Compound & Space group & System & Method & Remark & Result & experiment \\
\hline
α-Zr & P63/mmc & - & DFT (r2SCAN) & doubtful & mean Fermi velocity 3.527 10⁵ m/s & - \\
famatinite Ga0.75Al0.25As & - & +1.5% biaxial strain in the (100) plane, other dimensions held & GFN1-xTB (tight binding) & - & energy relative to the unstrained cell 3.816 meV/atom; mean in-plane stress, positive in tension 1.712 GPa & - \\
Fe2CoPd & Amm2 & on the lattice of Fe2CoNi & DFT (LDA) & - & magnetic moment 1.68 μB per atom & - \\
TiO2 & P42/nmc & on the lattice of HfO2 & GW (G0W0 from LDA) & - & computed smallest direct gap 3.265 eV & unstrained TiO2 (anatase, I41/amd): smallest direct gap 3.5 eV \\
ordered Hf0.2Ti0.8N & I4/m & +3% uniaxial strain along [001], other dimensions held & DFT-PBE & - & density of states within about 0.2 eV of the Fermi level 0.449 states/eV per atom; energy relative to the unstrained cell 14.12 meV/atom; uniaxial stress, positive in tension 14.57 GPa & - \\
delta′-NbN & - & - & MACE-MPA-0 (machine-learned potential) & - & volume 10.9 Å³ per atom & volume 10.55 Å³/atom (diffraction) \\
Pb2ZrTiO6 & P4/mmm & - & DFT-PBE & doubtful & electron effective mass 0.78 electron masses & - \\
ordered Sn0.1Ge0.7Si0.2 & R3m & - & optB88-vdW & doubtful: it includes the strain energy of another functional's geometry & formation energy 0.06 eV per atom & - \\
GaTe & - & freestanding sheet & SCAN & - & lowest optical phonon at the zone centre (negative if imaginary) 45.93 cm⁻¹ & - \\
SbSeI & Pnma & -1.2% biaxial strain in the (100) plane & PET-OMAD-S+D3(BJ) (machine-learned potential) & - & energy relative to the unstrained cell 1.578 meV/atom; mean in-plane stress, positive in tension -0.779 GPa & - \\
MoSn3S8 & Pm & - & rev-vdW-DF2 & - & volume 22.2 Å³ per atom & - \\
Cu2TeSe & P3m1 & - & DFT (LDA) & - & density 6.815 g/cm³; mean distance to the nearest neighbour 2.431 Å; lattice constant a 3.952 Å; lattice constant c 18.03 Å; mean distance from the Te site to its first shell of neighbours 2.522 Å & - \\